Calculated properties

HSE12s gives SiTeI (C2/m, #12) a calculated electronic band gap of 1.81 eV.
vdW-DF-C09 gives LaWN<sub>2</sub> (P4/mmm, #123) a calculated electronic band gap of 0.00 eV.
DFT (PBEsol) predicts that NaBO<sub>2</sub> (I-42d, #122) has a calculated electronic band gap of 6.21 eV.
r2SCAN+rVV10 predicts that BiSAt (P21/m) has a calculated electronic band gap of 1.59 eV.
hybrid DFT (HSE06) predicts that ZrAuGa (F-43m, #216) has a calculated electronic band gap of 0.92 eV.
M06-SX predicts that Bi2Se3 (C2/m) has a calculated electronic band gap of 1.04 eV. Experiment gives Bi2Se3 (trigonal layered, R-3m) a band gap of 0.2 eV (optical measurement).
hybrid DFT (HSE06) predicts that Cd5OTe4 (I-4m2) has a calculated electronic band gap of 1.17 eV.
TPSS gives ZrGeO<sub>4</sub> (Cmmm, #65) (biaxially strained by -2.25% in the (010) plane) a calculated electronic band gap of 1.70 eV.
PBE0 predicts that spinel CdIn<sub>2</sub>O<sub>4</sub> (Fd-3m, #227) ([001] axis strained uniaxially by -1%) has a calculated electronic band gap of 3.25 eV.
DD-r2SCANH+SOC gives Hf<sub>2</sub>Sn<sub>3</sub>S<sub>10</sub> (P-3m1, #164) a calculated electronic band gap of 2.23 eV.
r2SCAN+SOC gives ZrSiC<sub>2</sub> (R3m, #160) a calculated electronic band gap of 0.99 eV.
hybrid DFT (HSE06) predicts that VCrSe<sub>4</sub> (P2/m, #10) has a calculated electronic band gap of 0.00 eV.
DFT (LDA) gives BiInS3 (P21/m) a calculated electronic band gap of 1.14 eV. When BiInS3 (Pnma) is measured, the band gap is 1.3 eV (film, 500 nm, optical absorption).
PBE0-1/3 predicts that HgAlSe (P-6m2, #187) has a calculated electronic band gap of 1.27 eV.
r2SCAN+D3(BJ)-ATM predicts that AgZnSO<sub>4</sub>F (C2/c, #15) (fixed NaZnSO<sub>4</sub>F cell) has a calculated electronic band gap of 3.25 eV.
hybrid DFT (HSE06) gives InScAl<sub>3</sub>N<sub>5</sub> (R3m, #160) a calculated electronic band gap of 2.74 eV.
hybrid DFT (HSE06) gives TlPbBr<sub>3</sub> (R3c, #161) a calculated electronic band gap of 3.22 eV.
DFT (LDA) predicts that AlIn<sub>3</sub>P<sub>3</sub>As (Pm, #6) has a calculated electronic band gap of 0.79 eV.
hybrid DFT (HSE06) gives Ca<sub>2</sub>TeF<sub>2</sub> (Fmmm, #69) a calculated electronic band gap of 2.27 eV.
HISS predicts that ε-Cu<sub>3</sub>Sn (Pmmn, #59) has a calculated electronic band gap of 0.00 eV. Experimentally, Cu3Sn (phase not stated) has a band gap of 0 eV (a metal, no gap).
DFT (r2SCAN) predicts that CdZn<sub>5</sub>Se<sub>6</sub> (P3m1, #156) (fixed MgZn<sub>5</sub>Se<sub>6</sub> cell) has a calculated electronic band gap of 1.53 eV. Experiment gives unstrained CdZn5Se6 (alloy, F-43m) a band gap of 2.43 eV (295 K, free-exciton photoluminescence).
LDA+SOC gives Sn2TiTe6 (R-3) a calculated electronic band gap of 0.00 eV.
DFT (r2SCAN) predicts that Pb2SSe (C2/m) has a calculated electronic band gap of 0.68 eV. In experiments on PbS0.5Se0.5 (alloy, Fm-3m), the band gap is 0.33 eV (300 K).
hybrid DFT (HSE06) predicts that Ta<sub>2</sub>Cu (Fmmm, #69) has a calculated electronic band gap of 0.00 eV.
hybrid DFT (HSE06) predicts that MgCd<sub>5</sub>Te<sub>6</sub> (C222, #21) (shear strain of +4.5% between the [010] and [001] directions) has a calculated electronic band gap of 1.65 eV.
hybrid DFT (HSE06) predicts that CaMg2Ag2 (I4/mmm) (+1% biaxial strain in the (100) plane) has a calculated electronic band gap of 0.00 eV.
DFT (PBEsol) predicts that Co<sub>2</sub>AlGe (P4/mmm, #123) has a calculated electronic band gap of 0.00 eV.
HISS predicts that GaSH (P1) has a calculated electronic band gap of 3.44 eV.
DD-r2SCANH+SOC predicts that RbKCsTiOF<sub>5</sub> (Imm2, #44) has a calculated electronic band gap of 9.31 eV.
DFT (LDA) gives 1T-PtSe<sub>2</sub> (remark: doubtful: it relaxed to a cell whose proportions differ from the given one's by over 8%) a calculated electronic band gap of 0.00 eV. In the lab, PtSe2 (1T, P-3m1) shows a band gap of 0.62 eV (film, bilayer, scanning tunneling spectroscopy).
ωB97X predicts that K2TlTaSe4 (I-42m) (-1.2% biaxial strain in the (001) plane) has a calculated electronic band gap of 7.37 eV.
DFT (r2SCAN) predicts that Ga5P4As (R3m) has a calculated electronic band gap of 1.64 eV. Measurements on Ga5P4As (alloy, F-43m) find a band gap of 2.2 eV (300 K).